First-principles data

Formula & Space group & Case & Method & Result & expt. \\
\hline
trigonal AgAlS2 (silver aluminum sulfide) & P3m1 & applied [0001]–[11-20] shear of +3.38% & DSH & calculated smallest valence-to-conduction band gap at the same k-point 3.058 eV & unstrained AgAlS2 (I-42d): band gap = 3.13 eV (single crystal, room-temperature gap) \\
cubic CsAsN2 & Fd-3m & - & hybrid DFT (HSE06) & calculated smallest valence-to-conduction band gap at the same k-point 1.529 eV & - \\
monoclinic GaBiSe & P21/m & using the AlBiSe cell parameters & HSE06+D3(BJ) & calculated smallest valence-to-conduction band gap at the same k-point 0.893 eV & - \\
defect chalcopyrite magnesium gallium selenide & - & - & hybrid DFT (HSE06) & calculated smallest valence-to-conduction band gap at the same k-point 2.916 eV; hole eff. mass (directional harmonic avg.) 0.900 m₀; polycrystalline shear modulus in the Voigt-Reuss-Hill approximation 20.79 GPa; Young's modulus (Voigt–Reuss–Hill average) 52.87 GPa; elastic constant C11 55.95 GPa; elastic constant C12 25.52 GPa & band gap = 2.96 eV (defect chalcopyrite-like, tetragonal, powder, 300 K, UV-Vis-NIR diffuse reflectance) \\
rhombohedral BaMg2As2O8 & R-3 & P = 4.5 GPa & DFT (r2SCAN) & calculated smallest valence-to-conduction band gap at the same k-point 4.577 eV & - \\
hexagonal GeSiC2 & P-6m2 & - & mTASK & calculated smallest valence-to-conduction band gap at the same k-point 2.609 eV & - \\
trigonal Sr2CaO3 & P-3m1 & +1% (0001) biaxial strain & rSCAN & calculated smallest valence-to-conduction band gap at the same k-point 3.975 eV & - \\
GaAl2N3 & P-3m1 & at 6 GPa & DSH & calculated smallest valence-to-conduction band gap at the same k-point 6.409 eV & GaAl2N3 (alloy, P63mc): band gap = 4.87 eV (film, optical transmittance and reflectance) \\